First-principles data

MACE-MPA-0 (machine-learned potential) gives a neutral Ru vacancy in V2Ru (I4/mmm) (27-atom cell, Ru-rich) a defect formation energy of 3.27 eV.
PBEsol gives Y2CoIr2Rh (No. 12) a volume of 16.6 Å³/atom.
PBEsol predicts that the (100) facet of In2GeTe6 (No. 15) (12.4 Å thick) has an ionization energy of 4.79 eV.
r2SCAN predicts that the (10-11) facet of Ta3Nb4Co6 (No. 166) (4.2 Å thick) has a density of states within about 0.2 eV of the Fermi level of 0.896 states/eV per atom, a spin polarisation near the Fermi level of -18.35 % and a largest spin moment on one atom of 1.451 μB.
r²SCAN+rVV10 gives Ba2CoSi2O7 (No. 15) a largest spin moment on one atom of 2.553 μB.
rev-vdW-DF2 predicts that W4S4TeSe3 (Cm) has an energy of mixing from WSSe and WSTe in the P-6m2 structure of 1.016 meV/atom.
PBEsol gives IrIn3 (No. 63) an elastic Debye temperature of 208.9 K.
B3LYP predicts that a neutral In vacancy in InGaAl2N4 (Amm2) (32-atom cell) (remark: doubtful) has a theoretical widest gap near the Fermi level of 1.165 eV.
r2SCAN gives a neutral missing iron atom (next to 6 Fe and 8 Ti) in Ti4Fe5Al (No. 123) (40-atom supercell) a density of states within about 0.4 eV of the Fermi level of 0.555 states/eV per atom.
r2SCAN gives iron replacing iridium in Nb3Ir (No. 223) (1 out of 8) a substitution energy of 2.33 eV.
HSE06 predicts that tellurium replacing germanium in orthorhombic CuGeO3 (1 out of 6) (remark: not the ground state) has a theoretical widest gap near the Fermi level of 2.389 eV, a theoretical gap between filled and empty levels of 2.389 eV, a net spin moment of the cell of 6 μB and a largest spin moment on one atom of 0.778 μB. In the lab, undoped CuGeO3 (Pmma) shows an optical gap of 3.5 eV (roughly, at an unstated temperature, from the absorption edge).
r²SCAN+D3(BJ)-ATM gives the (101) surface of Sc5Ag4Zn (P4/mmm) (6.6 Å film) a work function of 3.38 eV.
LDA gives a sheet of Zr2Pt3Se10 (C2/m) (1 layer) (remark: doubtful: it includes the strain energy of another functional's geometry) an energy of formation of -0.66 eV/atom.
PBEsol predicts that Sn substituting for Sb in Cu3SbTe4 (Pmn21) (1 in 4) has a substitution energy of -0.74 eV.
PBEsol predicts that germanium replacing oxygen (4-fold site) in Ca2Ga2O5 (No. 46) (1 out of 20) has a substitution energy of 8.52 eV.
PBEsol gives copper replacing magnesium (site 2 of 3) in Mg5Zn3O8 (No. 166) (with 6.67% copper) (remark: doubtful: the cell's symmetry or starting geometry may have kept it from a lower structure) a theoretical widest gap near the Fermi level of 1.039 eV and a theoretical gap between filled and empty levels of 0.136 eV.
r2SCAN gives GaAl2Sb3 (No. 3) a lattice constant a of 6.165 Å, a lattice constant b of 6.163 Å and a lattice constant c of 9.743 Å.
PBEsol gives Cu3Al4 (R-3m) a density of states within about 0.2 eV of the Fermi level of 0.328 states/eV per atom.
mBEEF predicts that the (11-20) surface of NiAl5 (P-3m1) (8.4 Å film) has a density of states within about 0.2 eV of the Fermi level of 0.410 states/eV per atom.
PBEsol gives a neutral missing zirconium atom (6-fold site) in Zr10CrSb4As (No. 5) (32-atom supercell) (remark: doubtful: the average over energy may be far from the value at the Fermi level itself, and can even change the other way) a density of states within about 0.4 eV of the Fermi level of 0.828 states/eV per atom.
HSE06 gives a neutral titanium-on-tin antisite in Zr2TiSn (No. 123) (32-atom supercell) a density of states within about 0.4 eV of the Fermi level of 0.862 states/eV per atom.
PBEsol gives Ga substituting for Sn in CdSnO3 (Pnma) (1 in 8) a net spin moment of the cell of 0.925 μB and a largest spin moment on one atom of 0.100 μB.
HSE06 predicts that the (001) surface of V3W3Mo (P-1) (12.1 Å film) has a density of states within about 0.2 eV of the Fermi level of 0.534 states/eV per atom.
optPBE-vdW predicts that the (001) surface of Hf5C4N (I4/m) (6.9 Å film) (remark: doubtful: it includes the strain energy of another functional's geometry) has a surface energy of 1.92 J/m2.
HSE06 gives Si35C34O (No. 143) a theoretical widest gap near the Fermi level of 2.126 eV.
LDA predicts that the (100) surface of Mg2Pd3As2 (C2/m) (9.5 Å film) (remark: doubtful) has a density of states within about 0.2 eV of the Fermi level of 0.507 states/eV per atom.
HSE06 predicts that a neutral missing zirconium atom in ZrNbB2 (No. 38) (28-atom supercell) has a density of states within about 0.4 eV of the Fermi level of 0.316 states/eV per atom.
r2SCAN gives La2Ni3PtGe4 (No. 115) a volume of 17.6 Å³/atom.
BEEF-vdW gives Fr3Bi (No. 225) (remark: doubtful) a density of states within about 0.2 eV of the Fermi level of 0.401 states/eV per atom.
r²SCAN+SOC predicts that CaPdAu (C2/m) has a density of states within about 0.4 eV of the Fermi level of 0.339 states/eV per atom.
TM predicts that niobium replacing titanium in Ti2WAl (No. 225) (1 out of 16) has a density of states within about 0.4 eV of the Fermi level of 0.653 states/eV per atom.
HSE06+D3(BJ) predicts that a neutral missing sulfur atom in Hf2TiS2Se4 (No. 164) (36-atom supercell) (remark: doubtful: the average over energy may be far from the value at the Fermi level itself, and can even change the other way) has a density of states within about 0.4 eV of the Fermi level of 0.117 states/eV per atom.